Computed values

At the HSE06 level, Li2Ni5Sn (space group I4/mmm) shows a density of states within about 0.2 eV of the Fermi energy of 0.229 states/eV per atom.
According to PBEsol, CdPb2S6Sn3 (space group C2/m) (uniaxially strained by -3% along [100], zero transverse strain) has an elastic strain energy of 9.534 meV atom⁻¹ and a σ_uniaxial (tensile > 0) of -4.424 GPa.
According to PET-OMat-S (machine-learned potential), Nb9Cu (space group Cmmm) has an average volume per atom of 17.7 Å^3/atom.
According to GW (G₀W₀@r2SCAN), AuOSY (space group Cmme) (ε_biax = +2% in the (001) plane) has a theoretical direct gap E_g,dir of 1.039 eV.
At the GAM level, FHHg (space group P4/nmm) (remark: without LO-TO splitting) shows an ω_max(Γ) of 652 cm^-1.
According to PBEsol, Hf8Ni (space group I4/mmm) has a theoretical VBM–CBM gap of 0.00 eV.
According to PBEsol, Ag2CuSn2 (space group C2/m) has an average volume per atom of 18.9 Å^3/atom.
Experimentally, unstrained PdSe2 (layered pentagonal, Pbca) has a band gap of 0.5 eV (optical transmission and reflection). According to HSE12s, 1T-PdSe2 (uniaxial strain ε = +2.4% along [0001]) has a theoretical VBM–CBM gap of 0.00 eV.
At the PBEsol level, CaCu3O4 (space group Cmmm) (uniaxial strain ε = -1.5% along [010]) shows a magnetic moment per atom of 0.03 μ_B/atom.
According to SevenNet-l3i5 (machine-learned potential), FeMnSn (space group Pnma) has a bulk modulus B_0 of 132 GPa.
According to PBEsol, Co3Ni5 (space group P4/mmm) has a density of states within about 0.2 eV of the Fermi energy of 1.026 states/eV per atom, a spin polarisation near the Fermi level of -69.74 %, a largest atomic spin magnetic moment of 1.682 μB, a m_L (most magnetic element) of 0.076 μB, a Voigt–Reuss–Hill shear modulus of 121.4 GPa and an E_VRH of 310.8 GPa.
At the HSE06 level, BiGa2Sr2 (space group Cmmm) shows an average volume per atom of 29.6 Å^3/atom.
At the r2SCAN level, Al4Au2Sc3 (space group C2/m) shows a volumetric mass density of 6.380 g/cm³, an average distance from each atom to its closest neighbor of 2.690 Å, a length of lattice vector a of 10.07 Å, a unit cell dimension b of 4.452 Å, a c lattice constant of 8.316 Å and a β (conventional cell) of 117.2 °.
According to PET-OMat-S (machine-learned potential), Be2Se2Te5Zn5 (space group R3m) has a bulk modulus B_0 of 49 GPa.
At the SCAN+rVV10 level, FeIrZr2 (space group P4/mmm) (moments aligned in the same direction) shows a magnetic moment per atom of 0.25 μ_B/atom.
According to PBEsol, Ca3Ga4Pb2 (space group C2/m) has a formation enthalpy of -0.42 eV/atom.